Computed values

theta-Al₂O₃, -4.5% biaxial strain in the (001) plane by rigid-ion Morse (force field) → cell volume per atom 9 Å³/atom; vs experiment: unstrained Al2O3 (C2/m): volume 9.37 Å³/atom (diffraction)